Simulation summary

formula & symmetry & system & measured & theory & remark & result \\
\hline
MnP-type FeAs & Pnma & - & volume 13.82 Å³/atom (diffraction) & PET-OMat-S (machine-learned potential) & not the ground state & volume 13.4 Å³ per atom \\
Pb$_{2}$HfZrO$_{6}$ & #123 & - & - & SevenNet-0 (machine-learned potential) & - & volume 14.6 Å³ per atom \\
MgEuLaCu$_{11}$ & #26 & - & - & PBE+U & - & energy of formation -0.08 eV per atom \\
BiNaK2F6 & #123 & under an applied pressure of 6 GPa & - & PET-OMAD-S (machine-learned potential) & - & volume 16.5 Å³ per atom \\
InBiSb$_{4}$Se$_{6}$Te$_{3}$ & - & 2D form & - & r2SCAN+D4 & - & calculated smallest direct gap 1.077 eV \\
HfZrO4 & P-4m2 & +1.5% biaxial strain in the (001) plane, other dimensions held & - & PBE & - & lowest optical phonon at the zone centre (negative if imaginary) -28.12 cm⁻¹ \\
stannite Cu$_{2}$ZnSnS$_{4}$ & - & -0.8% [001] uniaxial strain & - & revPBE+D3(BJ) & - & calculated band gap 0.17 eV \\
ErS & P63/mmc & - & - & PBE & - & density of states within about 0.2 eV of the Fermi level 2.786 states/eV per atom; mean Fermi velocity 0.682 10⁵ m/s; spin polarisation near the Fermi level -89.36 %; largest spin moment on one atom 2.372 μB; energy relative to the rocksalt structure 73.96 meV/atom \\
TiWTa$_{2}$ & #15 & - & - & PET-OMAD-S (machine-learned potential) & - & bulk modulus 178 GPa \\
rutile SnO2 & P42/mnm & - & volume 11.92 Å³/atom (diffraction) & PBE & - & volume 12.5 Å³ per atom \\
hcp La & #194 & under biaxial strain of +3% in the (0001) plane, other dimensions fixed & - & LDA & - & mean distance to the nearest neighbour 3.639 Å; shortest distance from La to its first shell of neighbours 3.639 Å; longest distance from La to its first shell of neighbours 3.673 Å \\
WMo$_{2}$CrN$_{4}$ & #156 & under biaxial strain of -1.5% in the (0001) plane, other dimensions fixed & - & WC & doubtful & density of states within about 0.2 eV of the Fermi level 0.452 states/eV per atom \\
CsLiCoF$_{4}$ & #123 & - & - & PBE & not the ground state & energy of formation -2.23 eV per atom \\
IrAl & #221 & lattice fixed to that of NiAl & - & CHGNet 0.3.0 (machine-learned potential) & - & longitudinal speed of sound in a polycrystal 6.551 km/s; transverse speed of sound in a polycrystal 2.916 km/s; elastic Debye temperature 427.6 K \\
K$_{5}$NaTe$_{3}$ & #189 & - & - & LDA & - & mean electron mass 0.21 electron masses \\
MgCdGe$_{2}$O$_{4}$ & #99 & - & - & LDA & - & calculated band gap 0.54 eV \\